When AuCs<sub>5</sub>O<sub>2</sub>S [P4/mmm, #123] is calculated with r²SCAN, the E<sub>f</sub> is -1.16 eV per atom.
When Cd<sub>5</sub>STe<sub>5</sub>Zn [P3m1, #156] is calculated with r2SCAN-L (remark: doubtful: it includes the strain energy of another functional's geometry), the E<sub>f</sub> is -0.54 eV per atom.
When Hf<sub>3</sub>N<sub>6</sub>SbTa<sub>2</sub> [P3m1, #156] is calculated with GGA-PBEsol, the E<sub>f</sub> is -1.24 eV per atom.
When Bi<sub>5</sub>InSr<sub>2</sub> [I4/mmm, #139] (Fmmm input geometry) is calculated with r2SCAN+SOC, the E<sub>f</sub> is -0.49 eV per atom.
We ran MACE-MPA-0+D3(BJ) (machine-learned potential) on C<sub>3</sub>H<sub>7</sub>NO<sub>2</sub>S [P2<sub>1</sub>2<sub>1</sub>2<sub>1</sub>, #19] and found that its E<sub>f</sub> is -0.60 eV per atom. In experiments on it, the formation enthalpy is -534 kJ/mol.
When HfTi2Fe3Co3Ga3 [Imm2] is calculated with r²SCAN, the E<sub>f</sub> is -0.33 eV per atom.
When BCuTi [P-3m1, #164] is calculated with TPSS (remark: doubtful: it includes the strain energy of another functional's geometry), the E<sub>f</sub> is -0.44 eV per atom.
We ran MACE-MPA-0 (machine-learned potential) on Ca2Bi2S7 [Imma] and found that its E<sub>f</sub> is -0.71 eV per atom.
We ran r²SCAN on S<sub>8</sub>Si<sub>3</sub>Sn [C2, #5] and found that its E<sub>f</sub> is -0.69 eV per atom.
We ran r2SCAN+D3(BJ) on AgAs<sub>6</sub>C<sub>8</sub>Cu [Cm, #8] and found that its E<sub>f</sub> is 0.69 eV per atom.
When FeMnNi<sub>5</sub>Pd [Amm2, #38] is calculated with HSE, the E<sub>f</sub> is -0.29 eV per atom.
We ran PET-OMat-S (machine-learned potential) on I<sub>6</sub>InMnSnTl [R3, #146] and found that its E<sub>f</sub> is -0.62 eV per atom.